Simulation summary

Compound  Symmetry  Case  Functional  Remark  Calculated electronic band gap [eV]  measured
hexagonal LuMnO3  P6_3cm  -  PBE0  -  3.4  band gap 1.1 eV (single crystal, onset of optical conductivity)
SrCu2O2  I41/amd  -  r²SCAN0  -  4.1  band gap 3.3 eV (298 K)
trirutile NiTa2O6  -  structure optimized with r2SCAN+U  CAM-B3LYP  -  7.6  -
chalcopyrite CdGeP2  -  -  HSEsol  -  1.8  band gap 1.72 eV (chalcopyrite)
NaIn(TeO3)2  Pbca  on the r2SCAN structure  G0W0 from r²SCAN, plus r²SCAN's shift by spin-orbit coupling  -  5.1  -
titanite-type CaSi2O5  C2/c  -  r²SCANh  -  6.8  -
Na2SiO3  Cmc2_1  -  DFT-PBE  -  3.9  -
Cu3PS4  Pmn2_1  at the r²SCAN equilibrium geometry  r²SCAN0  -  3.1  -
powellite (CaMoO4)  -  -  DFT-HSE06  -  5.1  band gap 4.5 eV (tetragonal scheelite, single crystal, optical absorption)
wolframite-type MnMoO4  -  -  PBE0  -  3.5  -
EuCd2P2  P-3m1  -  optB88-vdW  -  0.0  band gap 1.23 eV (4 K, infrared transmission edge)
wurtz-stannite AgCd2GaS4  -  -  DFT-HSE06  -  2.2  band gap 2.28 eV (single crystal, 297 K, optical absorption edge)
TlAsS2  P2_1/c  -  r²SCAN+D4  -  1.9  band gap 2.25 eV (lorandite, single crystal, polarized optical spectroscopy)
TlPbI3  Cmcm  structure relaxed with r2SCAN+rVV10  G0W0 from r²SCAN  -  3.4  band gap 2.23 eV (powder, 295 K, diffuse reflectance)
delafossite CuInO2  -  -  r²SCANh  -  1.5  -
orthorhombic TbMnO3  -  -  HSE06+D3  4f levels left out  2.8  smallest direct gap 1.7 eV (single crystal, 295 K, ellipsometry)
NdTe2  P4/nmm  -  DFT-PBEsol  4f levels left out  0.0  band gap 0.48 eV
Ba5(BO3)3F  Pnma  -  PBE0  -  6.3  optical gap 5.42 eV (orthorhombic, Sr5(BO3)3F type, single crystal, 80 K, optical absorption)
AgPd(IO3)3  P-1  at the r²SCAN equilibrium geometry  HSE06 with spin-orbit coupling  -  3.3  -
Li3N  P6/mmm  -  r²SCAN+rVV10  -  1.5  band gap 2.18 eV (hexagonal alpha-Li3N, single crystal, optical measurement)
CdCl2-type NiCl2  R-3m  -  revPBE+D3  D3 may have made this false  1.3  band gap 4.7 eV (single crystal, 100 K, photoconductivity)
alpha-SrAl2O4  -  at the r²SCAN equilibrium geometry  QSGW  -  9.0  optical gap 6.5 eV (onset of fundamental absorption in VUV spectra)
NdPO4  P2_1/c  -  revPBE  4f levels left out  5.7  -
Sr2Bi2O5  Pnma  at the r²SCAN equilibrium geometry  HSE06 with spin-orbit coupling  -  3.2  -
LaOBr  P4/nmm  on the r2SCAN structure  HISS  -  5.9  optical gap 5.35 eV (powder, diffuse reflectance edge)
Cs2Ba3(P2O7)2  P212121  on the r2SCAN structure  B3LYP  -  6.9  -
Cs2HgSe2  Pbam  -  HSE06+D3  -  2.9  band gap 2.9 eV (powder, diffuse reflectance)
spinel NiCr2O4  Fd-3m  -  LAK  -  1.5  optical gap 1.8 eV (spinel, ceramic, 298 K, UV-Vis absorption)
CsYTe3O8  R-3  at the r²SCAN equilibrium geometry  CAM-B3LYP  -  7.7  -
CsCuS6  P-1  -  DFT-r2SCAN  -  1.2  band gap 2.2 eV
chalcopyrite CuAlSe2  -  at the r²SCAN equilibrium geometry  HISS  -  2.8  band gap 2.67 eV (chalcopyrite)
Cs2Hg3I8  Cm  on the r2SCAN+rVV10 structure  G0W0 from PBE  -  3.0  -